We ran DFT-LDA on Mn$_{2}$PF [R$\bar{3}$m, No. 166] (remark: not the ground state) and found that its computed VBM–CBM gap is 0.00 eV.
When C11b NbSi$_{2}$ (+1% biaxial strain in the (001) plane) is calculated with r2SCAN meta-GGA, the computed VBM–CBM gap is 0.00 eV. Experimentally, unstrained NbSi2 (P6222) has a band gap of 0 eV (a metal, no gap).
We ran GFN1-xTB (tight binding) on SnSi$_{4}$Ge$_{5}$ [Cm, No. 8] (-2% uniaxial strain along [001]) and found that its computed VBM–CBM gap is 0.25 eV.
We ran HSE06@PBE on WN2 [Fd-3m] (+4.5% uniaxial strain along [001], other dimensions held) and found that its computed VBM–CBM gap is 1.41 eV.